DFT results

| formula | space group | measured | method | bulk modulus [GPa] |
|---|---|---|---|---|
| tetragonal Ir₃RhY₄ | P4/mmm | - | r2SCAN | 132 |
| monoclinic VDyO₃ | P2₁/c | - | r2SCAN+U | 203 |
| trigonal Mn₂C | P3̄1m | - | r2SCAN | 164 |
| paraelectric SbSI | Pnma | - | vdW-DF-cx, Reuss's bound, as under hydrostatic pressure | 21 |
| tetragonal AlFe₁₄W | P4/mmm | - | r2SCAN | 178 |
| FeAl2Si2 | C2/m | - | r2SCAN | 138 |
| HoVO3 | P21/c | - | r2SCAN+U | 205 |
| rhombohedral germanium telluride | - | bulk modulus = 38.7 GPa (rhombohedral, ceramic, 300 K, derived from ultrasonic sound velocities) | vdW-DF3-opt2 | 37 |
| monoclinic lanthanum vanadite | - | - | r2SCAN+U | 177 |
| orthorhombic AlFeB | Pmma | - | r2SCAN | 189 |